Formula	Symmetry	Case	Theory	Calculated energy gap [eV]	measured
Li4ZrS4	I-42m, #121	-	DFT-PBEsol	2.8	-
PNO2F6	C2/m, #12	(001) biaxial strain, ε_∥ = +2%, ε_⊥ = 0	HSE06+D3	5.6	-
Ba2IrNiZn6	R-3m	+2% uniaxial strain along [1-100], other dimensions held	DFT-PBEsol	0.0	-
Ag4Fe2Sn2Se7S	Pm	at 4 GPa	DFT-HSE06	1.3	-
YRh3B	Pm-3m, #221	fixed ScRh3B cell	DFT-r2SCAN	0.0	unstrained YRh3B (Pm-3m): band gap = 0 eV (a metal, no gap)
SnVS4	P-3m1, #164	-	DFT (LDA)	0.0	-
Fe2Ni9Pb	P4/mmm	-	WC	0.0	-
Ca2ScNbO6	Fm-3m, #225	-	DFT-HSE06	4.3	-
VCo5Ga6	Immm	-	MS-PBEl	0.0	-
Mn3P	I-4, #82	under uniaxial strain of +0.8% in the [001] direction	DFT-HSE06	0.0	unstrained Mn3P (I-4): band gap = 0 eV (a metal, no gap)
Au3Ag	I4/mmm, #139	-	MS1	0.0	-
TiRu6Al	Pmm2	-	DFT-r2SCAN	0.0	-